1. triclinic Bi$_{5}$InMg$_{6}$ (P-1): BEEF-vdW (remark: doubtful: it includes the strain energy of another functional's geometry) E$_{f}$ -0.05 eV per atom
2. rhombohedral AsBiHg (R3m): SG4 calculated VBM–CBM gap 0.00 eV
3. tetragonal AgAl$_{2}$CuS$_{4}$ (I-42m), point defect Co$_{Al}$, 1 in 8: r2SCAN+rVV10 (remark: doubtful: the moment doesn't fit the electron count, so bands are partly filled on this k-mesh) cell spin magnetic moment 3.111 Bohr magnetons, maximum local spin moment 2.365 Bohr magnetons
4. cubic Mg$_{6}$NiO$_{8}$ (Fm-3m), point defect Ni$_{Mg}$[0], 30-atom cell: PBEsol cell spin magnetic moment 2 Bohr magnetons, maximum local spin moment 1.551 Bohr magnetons
5. Fe3In2Si3 (P-1): PBEsol E$_{f}$ -0.20 eV per atom
6. alpha-vanadium pentoxide (Pmmn), (100)-oriented surface, 3.5 Å film: HISS calculated smallest valence-to-conduction band gap at the same k-point 4.910 eV [experimental value: bulk V2O5 (Pmmn): smallest direct gap 2.3 eV (powder, diffuse reflectance)]
7. orthorhombic MoTa (Pmmm), (110)-oriented surface, 11.7 Å film: PBEsol γ$_{surf}$ 3.25 J/m2
8. orthorhombic Al$_{3}$Cu$_{2}$HfNiSc$_{2}$ (Amm2), (010)-oriented surface, 6.0 Å film: r2SCAN γ$_{surf}$ 1.90 J/m2
9. Pt6Pd5Ga (Immm), (001) surface, 11.7 Å film: r2SCAN γ$_{surf}$ 1.86 J/m2
10. tetragonal PdPtZr$_{6}$ (I4/mmm), (100)-oriented surface, 11.7 Å film: EAM (force field) γ$_{surf}$ 1.43 J/m2
11. L21 AlFe$_{2}$Mn, point defect Co$_{Mn}$, 1 in 8: r2SCAN (remark: not the ground state) density of electronic states g(E) within roughly 0.4 eV on either side of the Fermi level 0.927 states/eV per atom, spin polarization around the Fermi energy -49.41 %, cell spin magnetic moment 61.35 Bohr magnetons, maximum local spin moment 2.814 Bohr magnetons
12. orthorhombic In$_{7}$Sn$_{5}$ (Pmm2), point defect Al$_{Sn}$ (next to 6 In and 6 Sn), 10% Al: r2SCAN unit cell dimension a 3.466 Å, unit cell dimension b 10.59 Å, c lattice constant 8.620 Å, average distance from the dopant site to its 12 nearest neighbors 3.267 Å, relative change in mean atomic volume -1.696 %
13. cubic CoMnRhSi (F-43m), (110)-oriented surface, 4.1 Å film: MACE-MPA-0 (machine-learned potential) γ$_{surf}$ 1.59 J/m2
14. cubic FeGeMn$_{2}$ (F-43m), (110)-oriented surface, 8.0 Å film: HSE06 calculated VBM–CBM gap 0.00 eV
15. MgNiSn2 (Cmmm): HSE06 density of electronic states g(E) within roughly 0.4 eV on either side of the Fermi level 0.273 states/eV per atom
16. triclinic FeO$_{5}$PZn (P-1): r2SCAN unit cell dimension a 5.449 Å, unit cell dimension b 5.449 Å, c lattice constant 7.005 Å
17. orthorhombic Mg$_{3}$O$_{8}$Zn$_{5}$ (Fmm2), point defect Cu$_{Mg}$ (site 2 of 2), 1 in 6: TASK cell spin magnetic moment 0.998 Bohr magnetons, maximum local spin moment 0.650 Bohr magnetons
18. orthorhombic Ba$_{3}$Rh (Cmcm), (100)-oriented surface, 10.6 Å film: PBEsol electron work function 2.44 eV
19. chalcopyrite magnesium germanium phosphide, point defect Si$_{Mg}$, 1 in 8: r2SCAN (remark: doubtful) calculated largest spacing between adjacent energy levels near the Fermi level 0.592 eV [experimental value: undoped MgGeP2 (sphalerite, F-43m): band gap 2.0 eV]
20. tetragonal Cr$_{4}$PtRh$_{11}$ (I4/mmm): r2SCAN unit cell dimension a 7.588 Å, c lattice constant 7.588 Å
21. MoTa$_{4}$, slab cut parallel to the (100) plane, about 11 Å thick ({210} on the underlying cubic axes), with Ni for the outermost Ta: r2SCAN electron work function 4.44 eV
22. monoclinic CaCr$_{2}$Se$_{4}$ (P2/m), vanadium-for-Cr substitution (site 2 of 2), 1 in 8: GW (G0W0@r2SCAN) (remark: doubtful) calculated largest spacing between adjacent energy levels near the Fermi level 1.271 eV, calculated E$_{gap}$ (HOMO-LUMO) 1.271 eV
23. hexagonal Li$_{2}$NbSe$_{4}$V (P-6m2), (11-20)-oriented surface, 5.1 Å film: HSE06 calculated smallest valence-to-conduction band gap at the same k-point 0.175 eV
24. tetragonal Hg$_{5}$Mn$_{2}$ (P4/mbm), (100)-oriented surface, 14.6 Å film: PBEsol net magnetic moment μ 1.08 μB/atom
25. monoclinic Cd$_{4}$Mg$_{2}$S$_{4}$SeTe (Cm): HSE06 ρ$_{calc}$ 4.320 g/cc, nearest-neighbor distance averaged over all atoms 2.560 Å, unit cell dimension a 22.03 Å, unit cell dimension b 4.219 Å, c lattice constant 7.300 Å, β angle of the conventional unit cell 109.3 deg
26. SrNiF6 (R-3m), (11-20) surface, 10.7 Å film: PET-OMAD-S (machine-learned potential) γ$_{surf}$ 0.20 J/m2
27. monoclinic Mo$_{4}$Pd$_{5}$Pt$_{3}$ (C2): PBEsol E$_{f}$ -0.25 eV per atom
28. monoclinic Cs$_{2}$S$_{4}$SrZn$_{2}$ (C2/m): HISS (remark: doubtful) hole effective mass (harmonic mean over directions) 0.921 m_0
29. orthorhombic Fe$_{6}$Ni$_{5}$Pd (Cmmm): r2SCAN frequency of the lowest Γ-point optical mode (negative values denote imaginary frequencies) 123.4 cm-1
30. HfSSe (P21/m), sheet, 2 layers: LDA cleaving energy 0.21 J/m2
31. orthorhombic IrSbTe (Pca2$_{1}$): MACE-MPA-0 (machine-learned potential) E$_{f}$ -0.42 eV per atom
32. monoclinic La$_{2}$PtSi$_{2}$ (C2/m), (010)-oriented surface, 8.6 Å film: r2SCAN electron work function 3.30 eV